Ni3Fe in I4/mmm, Zn incorporated on the Fe sublattice (ZnFe), Zn doping level: 20% / PBE / density of states within about 0.4 eV of the Fermi energy: 1.030 states/eV per atom / spin polarization ratio near the Fermi energy: -55.33 % / net magnetic moment of the simulation cell (spin only): 19.41 μB / maximum local spin moment: 2.800 μB
ordered Ga0.5Al0.5As0.5Sb0.5 in P3m1, O incorporated on the As sublattice (OAs) (next to 4 Al), O doping level: 12.5% / LDA / calculated HOMO-LUMO gap: 0.000 eV
rhombohedral CsGeI3 / WC / average volume per atom: 39.6 Å³ per atom [experiment: volume 42.79 Å³/atom (293 K, diffraction)]
InGa2SbBi2 in P3m1, Si substituting for Ga (next to 4 Bi), 1 in 8 / LDA / substitution energy E_sub: 1.08 eV
1T-VTe2, 2D sheet, 1-layer-thick film / LDA / net spin moment: 0.09 μB/atom
SnC in P63mc, neutral Cu interstitial (Cu_{i}), 32-atom simulation cell / r2SCAN / largest host-atom relaxation distance: 0.095 angstrom
TaWMoS6 in Cm, sheet, 2 layers / r²SCAN+rVV10 / energy of cleavage: 0.41 J m-2
TaTi2Se6, P substituting for Se (next to 3 Ti) in a sheet, 8.33% P / r2SCAN / E_vac − EF: 5.21 eV